DFT results

When MgCd2Se3 in P3m1 is calculated with revM11, the calculated band gap is 6.25 eV. We ran PBEsol+DMFT on Ta2NbAsN2 in Amm2 and found that its calculated band gap is 0.00 eV. We ran DFT-PBEsol on Ti4InO2S in P-6m2 and found that its calculated band gap is 0.00 eV. We ran HISS on Li3Cl2At in Imm2 and found that its calculated band gap is 4.54 eV. We ran rVV10 on Sn3Se4Te2 in P-3m1 (uniaxial strain ε = +0.8% along [11-20]) (remark: doubtful: it relaxed to a cell whose proportions differ from the given one's by over 8%) and found that its calculated band gap is 0.00 eV. As measured, MgSe (zinc blende, F-43m) has a band gap of 4.05 eV (300 K). When wurtzite magnesium selenide is calculated with DFT-HSE06, the calculated band gap is 3.65 eV. When B7P2Bi3Sb2 in R3m is calculated with r2SCAN+D3(BJ)-ATM, the calculated band gap is 0.23 eV. When CdIn2SiO6 in R-3 is calculated with sX-LDA, the calculated band gap is 2.66 eV. When Pb2SiGe2C in P3m1 is calculated with DFT-HSE06, the calculated band gap is 0.00 eV. We ran DD-RSH-CAM on KSnHI2 in P21/m (on the lattice of KSnFI2) and found that its calculated band gap is 3.57 eV. When Cu2S (P21/c) is measured, the band gap is 1.2 eV (p-type). When cuprous sulfide in P43212 is calculated with r2SCAN50, the calculated band gap is 4.41 eV. In experiments on unstrained AlN (zincblende, F-43m), the band gap is 5.34 eV. When zincblende aluminum nitride (uniaxial strain ε = +1.5% along [001]) is calculated with DFT-HSE06, the calculated band gap is 4.51 eV. We ran DFT (LDA) on Ag2CdPbTe4 in I-42m and found that its calculated band gap is 0.00 eV. We ran DFT (LDA) on Al6AsN5 in P31m and found that its calculated band gap is 2.94 eV. When K2AuBr2Cl2 in Cmmm is calculated with HSEsol (remark: doubtful: a missing or small moment may come from starting with too little spin, or none), the calculated band gap is 0.00 eV. When Hf3Si3N8 in R-3m is calculated with DFT-HSE06, the calculated band gap is 2.46 eV. We ran GAM on RuPd2NiGe2 in P-4m2 and found that its calculated band gap is 0.00 eV. When PdPtGe in P4/nmm is calculated with HSE12s+SOC, the calculated band gap is 0.00 eV. We ran SG4 on ordered CGe0.4Si0.6 in Imm2 and found that its calculated band gap is 0.00 eV. In the lab, Ga0.25Al0.75N (alloy, wurtzite, P63mc) shows a band gap of 5.25 eV (film, 300 K, deep-UV photoluminescence). When ordered Ga0.25Al0.75N in R3m (under 8 GPa pressure) is calculated with N12-SX, the calculated band gap is 4.10 eV. We ran PBEsol+D3 on AsNO in I212121 and found that its calculated band gap is 1.83 eV. We ran GW (G₀W₀@r2SCAN) on Al3BP4 in R3m and found that its calculated band gap is 2.14 eV. When LiRuF6 in P312 (under biaxial strain of +1% in the (11-20) plane) is calculated with DFT-r2SCAN, the calculated band gap is 1.86 eV. We ran DFT-HSE06 on LiSrAs in P63/mmc and found that its calculated band gap is 1.91 eV. We ran HISS on Zn3InAlS6 in R3m (on the lattice of Zn3GaAlS6) and found that its calculated band gap is 1.23 eV. We ran HISS on M-type LuTaO4 in C2/c and found that its calculated band gap is 6.56 eV. When Al2SiS in I-42d is calculated with DD-RSH-CAM, the calculated band gap is 1.75 eV. We ran MN15-L on Ca2O2Cl3 in C2/m (-3% uniaxial strain along [100]) and found that its calculated band gap is 0.00 eV. We ran SCAN+rVV10 on LaYAgCu in P4mm and found that its calculated band gap is 0.00 eV. When Hg2ZnSeTe2 in Imm2 (under 3 GPa pressure) is calculated with r2SCANh+SOC, the calculated band gap is 0.38 eV. When CuGa3P2Te2 in P-4m2 is calculated with DFT-HSE06, the calculated band gap is 1.14 eV. When RbScF2Cl2 in P4/mmm is calculated with DFT-PBEsol, the calculated band gap is 4.35 eV.